Computed values

Task: estimate the rVV10 result for C4H10Se (P21) (at 4 gigapascals).
Answer: atomic volume 7.6 Å^3/atom

Task: estimate the MACE-MPA-0 (machine-learned potential) result for D019 WIr3 (P63/mmc).
Answer: atomic volume 14.7 Å^3/atom
As measured, WIr3 (P63/mmc) has a volume of 14.35 Å³/atom (diffraction).